Computed values

* rocksalt AgBr, under an applied pressure of 1 GPa: DFT-r2SCAN cell volume per atom 23.7 Å³ per atom [expt.: AgBr (Fm-3m) at ambient pressure: volume = 24.04 Å³/atom (diffraction)]
* orthorhombic AuCdIn₈ (space group C222): DFT-PBEsol (remark: doubtful) density of states within about 0.2 eV of the Fermi energy 0.405 states/eV per atom
* wurtzite ZnS (space group P63mc): DFT (LDA) cell volume per atom 18.6 Å³ per atom [expt.: volume = 19.81 Å³/atom (diffraction)]
* trigonal Au₂CuGe₃ (space group P-3m1), (0001) plane strained biaxially by +1.5%: DFT-PBE cell volume per atom 19.1 Å³ per atom